Within r²SCAN+SOC, a (0 0 1)-oriented orthorhombic Ti3MoRh surface [Cmcm] (6.6 Å film) is found to have a density of states within about 0.2 eV of the Fermi level of 0.841 states/eV per atom.
Within BEEF-vdW, a (1 1 0)-oriented tetragonal Y2IrIn surface [P4/mmm] (7.3 Å film) is found to have a density of states within about 0.2 eV of the Fermi level of 0.833 states/eV per atom.
orthorhombic VW2Si6 [C222] was studied in HISS, where its density of states within about 0.2 eV of the Fermi level equals 0.205 states/eV per atom.
The (001) surface of Pd2B [Pnnm] (7.8 Å film) was studied in r²SCAN+SOC, where its density of states within about 0.2 eV of the Fermi level equals 0.406 states/eV per atom.
Within r²SCAN-L, monoclinic LaN2 [C2/c] is found to have a density of states within about 0.2 eV of the Fermi level of 0.549 states/eV per atom.
Within HSE06, a (1 0 0)-oriented tetragonal CaRu2C2 surface [I4/mmm] (3.8 Å film) is found to have a density of states within about 0.2 eV of the Fermi level of 0.386 states/eV per atom.
The (110) surface of MnRuIrGe [F-43m] (8.5 Å film) was studied in HSE06, where its density of states within about 0.2 eV of the Fermi level equals 0.412 states/eV per atom, its spin polarisation near the Fermi level equals 24.67 % and its largest spin moment on one atom equals 4.342 μB.
a (10-10)-oriented rhombohedral Ti3Mo3Al2 surface [R32] (4.1 Å film) was studied in r2SCAN, where its density of states within about 0.2 eV of the Fermi level equals 0.890 states/eV per atom.
Within OFR2, Mg4IrPdIn2 [P-6m2] is found to have a density of states within about 0.2 eV of the Fermi level of 0.500 states/eV per atom.
Within PBEsol, a (001) thin film of Sc2GaSn3 (about 8 Å thick (on the ordered crystal's own axes)) (remark: doubtful) is found to have a density of states within about 0.2 eV of the Fermi level of 0.735 states/eV per atom.
Within r2SCAN, a (1 0 0)-oriented orthorhombic WSi2C3 surface [Imm2] (9.1 Å film) is found to have a density of states within about 0.2 eV of the Fermi level of 0.265 states/eV per atom.
Within PBEsol, a (001) film of ZrNb2Mo2 (about 9 Å thick (on the ordered crystal's own axes), with Cr for the outermost Mo) is found to have a density of states within about 0.2 eV of the Fermi level of 1.116 states/eV per atom, a spin polarisation near the Fermi level of -7.53 % and a largest spin moment on one atom of 2.621 μB.
The (100) surface of HfNb2TiO8 [Cmm2] (10.1 Å film) was studied in r²SCAN+D3(BJ), where its density of states within about 0.2 eV of the Fermi level equals 0.210 states/eV per atom, its spin polarisation near the Fermi level equals 43.28 % and its largest spin moment on one atom equals 0.555 μB.
Experimentally, NdCuGa3 (I4mm) has an ordered moment of 2.33 μB (single crystal, for Nd, 0.3 K, single-crystal neutron diffraction). tetragonal NdCuGa3 [I4mm] was studied in r2SCAN, where its density of states within about 0.2 eV of the Fermi level equals 0.618 states/eV per atom, its spin polarisation near the Fermi level equals 52.85 % and its largest spin moment on one atom equals 3.186 μB.
a (1 1 0)-oriented tetragonal Y3NbRu4 surface [P4/mmm] (4.6 Å film) was studied in r2SCAN, where its density of states within about 0.2 eV of the Fermi level equals 0.608 states/eV per atom.
a (1 0 0)-oriented tetragonal LaTaGe surface [P4/nmm] (8.1 Å film) was studied in r2SCAN, where its density of states within about 0.2 eV of the Fermi level equals 0.719 states/eV per atom.
Within PBEsol, a (0001)-oriented rhombohedral V3N2 surface [R-3c] (9.4 Å film) is found to have a density of states within about 0.2 eV of the Fermi level of 0.823 states/eV per atom.
Within r²SCAN+rVV10, a (1 1 0)-oriented orthorhombic SrNiIn4 surface [Cmcm] (12.9 Å film) is found to have a density of states within about 0.2 eV of the Fermi level of 0.420 states/eV per atom.
Within WC, a (1 1 0)-oriented tetragonal VMn5Ga4 surface [P4/mmm] (8.0 Å film) (remark: doubtful) is found to have a density of states within about 0.2 eV of the Fermi level of 0.735 states/eV per atom, a spin polarisation near the Fermi level of -33.32 % and a largest spin moment on one atom of 3.217 μB.
Ni2HfGe2 [I4/mmm] was studied in WC, where its density of states within about 0.2 eV of the Fermi level equals 0.569 states/eV per atom.
Within r2SCAN, Mg4PtCu [I422] is found to have a density of states within about 0.2 eV of the Fermi level of 0.411 states/eV per atom.
Within PBEsol, a (10-11)-oriented rhombohedral Ni3Cu2 surface [R-3m] (6.4 Å film) is found to have a density of states within about 0.2 eV of the Fermi level of 1.249 states/eV per atom, a spin polarisation near the Fermi level of -70.27 % and a largest spin moment on one atom of 0.713 μB.
A (010) film of Y2ScRh3 (about 14 Å thick ({110} on the underlying cubic axes)) was studied in PBEsol (remark: doubtful), where its density of states within about 0.2 eV of the Fermi level equals 0.600 states/eV per atom.
a (11-20)-oriented hexagonal Zr4SnPN2 surface [P-6m2] (8.3 Å film) was studied in HSE06, where its density of states within about 0.2 eV of the Fermi level equals 0.417 states/eV per atom.
a (1 1 0)-oriented cubic IrNiCuAl surface [F-43m] (6.2 Å film) was studied in r2SCAN, where its density of states within about 0.2 eV of the Fermi level equals 0.884 states/eV per atom.
The (11-20) surface of HfZrCTe [P-3m1] (7.0 Å film) was studied in PBEsol, where its density of states within about 0.2 eV of the Fermi level equals 0.632 states/eV per atom.
Within HISS, YAu4 [C2/m] is found to have a density of states within about 0.2 eV of the Fermi level of 0.224 states/eV per atom.
hexagonal TiRhGe [P6_3/mmc] was studied in HSE06, where its density of states within about 0.2 eV of the Fermi level equals 0.458 states/eV per atom.
a (10-10)-oriented D019 WIr3 surface [P6_3/mmc] (14.3 Å film) was studied in HSE06 (remark: doubtful), where its density of states within about 0.2 eV of the Fermi level equals 0.517 states/eV per atom.
a (1 0 0)-oriented tetragonal Rh2Pd surface [I4/mmm] (4.0 Å film) was studied in BLYP, where its density of states within about 0.2 eV of the Fermi level equals 2.022 states/eV per atom.
Experiment gives U2Pd2Sn (P4/mbm) an ordered moment of 1.89 μB (for U). U2Pd2Sn [P4/mbm] was studied in GAM, where its density of states within about 0.2 eV of the Fermi level equals 2.422 states/eV per atom, its spin polarisation near the Fermi level equals 71.14 % and its largest spin moment on one atom equals 2.628 μB.
Within optPBE-vdW, tetragonal W3B2 [P4/mbm] is found to have a density of states within about 0.2 eV of the Fermi level of 0.409 states/eV per atom.